Calculated properties

At the DFT (LDA) level, rock-salt InN (Fm$\bar{3}$m, cubic) shows a formation energy from the elements of -0.03 eV atom⁻¹. Experimentally, InN (P63mc) has a formation enthalpy of -17 kJ/mol, or -0.089 eV/atom (298 K, Barin thermochemical tables).
At the MACE-MPA-0 (machine-learned potential) level, trigonal Pt$_{5}$S$_{7}$Se$_{3}$ (P3m1, trigonal) (ordered P3m1 structure with 20% unlike-atom pairs) (remark: doubtful: it includes the strain energy of another functional's geometry) shows a formation energy from the elements of -0.32 eV atom⁻¹.
At the DFT-PBE level, trigonal NiRhRu (P3m1, trigonal) shows a formation energy from the elements of 0.09 eV atom⁻¹.
According to DFT-PBE, Nb3AlC2 (P63/mmc) (remark: doubtful: it includes the strain energy of another functional's geometry) has a formation energy from the elements of -0.62 eV atom⁻¹.
At the MACE-MPA-0 (machine-learned potential) level, hexagonal Zr$_{2}$GeO$_{3}$ (P$\bar{6}$m2, hexagonal) (remark: doubtful: it relaxed to a cell whose proportions differ from the given one's by over 8%) shows a formation energy from the elements of -2.05 eV atom⁻¹.
According to PET-OMat-S+D3(BJ) (machine-learned potential), monoclinic Al$_{2}$Se$_{3}$ (Cc, monoclinic) has a formation energy from the elements of -0.81 eV atom⁻¹. In experiments on it, the formation enthalpy is -566.9 kJ/mol (monoclinic, 298.15 K).
At the DFT-PBEsol level, rhombohedral Ge$_{2}$SSe (R$\bar{3}$m, rhombohedral) shows a formation energy from the elements of -0.26 eV atom⁻¹.
According to PET-OMat-S (machine-learned potential), trigonal CuAg$_{2}$Co$_{5}$ (P3m1, trigonal) has a formation energy from the elements of 0.24 eV atom⁻¹.
At the DFT-PBEsol level, monoclinic Nb$_{3}$AsP$_{2}$ (Cm, monoclinic) shows a formation energy from the elements of -0.98 eV atom⁻¹.
According to DFT-PBE, TiSnS3Se (P3m1) (remark: doubtful: it includes the strain energy of another functional's geometry) has a formation energy from the elements of -0.74 eV atom⁻¹.
At the DFT-PBE level, HfZrW2N4O4 (Cm) shows a formation energy from the elements of -1.77 eV atom⁻¹.
At the PET-OMat-S (machine-learned potential) level, Nb3WC2 (Cm) shows a formation energy from the elements of -0.41 eV atom⁻¹.
At the DFT-PBE level, tetragonal SnZrBa$_{2}$O$_{6}$ (P4/mmm, tetragonal) shows a formation energy from the elements of -2.69 eV atom⁻¹.
According to DFT-PBE, matlockite PbFCl (P4/nmm) has a formation energy from the elements of -1.80 eV atom⁻¹. Measurements on it find a formation enthalpy of -534.7 kJ/mol (298 K).
At the optB88-vdW level, rhombohedral GeBi$_{2}$Te$_{4}$ (R3m, rhombohedral) shows a formation energy from the elements of -0.20 eV atom⁻¹. Experiment gives GeBi2Te4 (R-3m) a formation enthalpy of -114 kJ/mol.
According to PET-OMAD-S+D3(BJ) (machine-learned potential), Rb2TeCl3Br3 (R3m) has a formation energy from the elements of -1.37 eV atom⁻¹.
According to MACE-MPA-0 (machine-learned potential), monoclinic Sn$_{2}$GeSi (P2$_{1}$/m, monoclinic) has a formation energy from the elements of 0.09 eV atom⁻¹.
According to DFT-PBE, hexagonal Pb$_{2}$Mo (P6$_{2}$22, hexagonal) has a formation energy from the elements of 0.72 eV atom⁻¹.
According to SevenNet-0 (machine-learned potential), tetragonal Ga$_{2}$InP$_{3}$ (I$\bar{4}$m2, tetragonal) has a formation energy from the elements of -0.34 eV atom⁻¹.
According to DFT-r2SCAN, tetragonal SnHf$_{3}$O$_{8}$ (I$\bar{4}$2m, tetragonal) (remark: doubtful: it includes the strain energy of another functional's geometry) has a formation energy from the elements of -3.36 eV atom⁻¹.
At the DFT (LDA) level, hexagonal Y$_{4}$As$_{2}$S$_{3}$ (P$\bar{6}$m2, hexagonal) shows a formation energy from the elements of -1.72 eV atom⁻¹.
According to DFT-PBEsol, rhombohedral NbBiLi$_{2}$O$_{6}$ (R3, rhombohedral) has a formation energy from the elements of -1.97 eV atom⁻¹.
At the r2SCAN+rVV10 level, 1T'-MoTe$_{2}$ (remark: doubtful: it includes the strain energy of another functional's geometry) shows a formation energy from the elements of -0.28 eV atom⁻¹. Experiment gives it a formation enthalpy of -84 kJ/mol (powder, 298.15 K, quoted from O'Hare and Hope).
At the DFT-PBEsol level, Co3NiCu3Zn (P-6m2) shows a formation energy from the elements of 0.07 eV atom⁻¹.
According to DFT-PBE, cubic ZnBa$_{2}$TeO$_{6}$ (Fm$\bar{3}$m, cubic) (remark: doubtful: it includes the strain energy of another functional's geometry) has a formation energy from the elements of -1.90 eV atom⁻¹.
At the DFT (LDA) level, cubic W$_{4}$NbTa (F$\bar{4}$3m, cubic) (remark: doubtful: it includes the strain energy of another functional's geometry) shows a formation energy from the elements of 0.14 eV atom⁻¹.
At the DFT-PBE level, orthorhombic NbZrHf$_{2}$O$_{8}$ (Pmm2, orthorhombic) (remark: doubtful: it includes the strain energy of another functional's geometry) shows a formation energy from the elements of -3.19 eV atom⁻¹.
According to DFT-PBEsol, hexagonal AgNa$_{5}$Te$_{3}$ (P$\bar{6}$2m, hexagonal) has a formation energy from the elements of -0.63 eV atom⁻¹.
According to MACE-MPA-0 (machine-learned potential), orthorhombic Nb$_{3}$TaN$_{4}$ (Imm2, orthorhombic) has a formation energy from the elements of -1.09 eV atom⁻¹.
At the DFT-r2SCAN level, Ca4IBr7 (Cm) shows a formation energy from the elements of -2.37 eV atom⁻¹.
At the DFT-PBE level, β-WSi$_{2}$ (remark: doubtful: it includes the strain energy of another functional's geometry) shows a formation energy from the elements of -0.29 eV atom⁻¹. In the lab, WSi2 (I4/mmm) shows a formation enthalpy of -91.8 kJ/mol, or -0.317 eV/atom.
According to rVV10, hexagonal NbMoS$_{4}$ (P$\bar{6}$m2, hexagonal) has a formation energy from the elements of -1.05 eV atom⁻¹.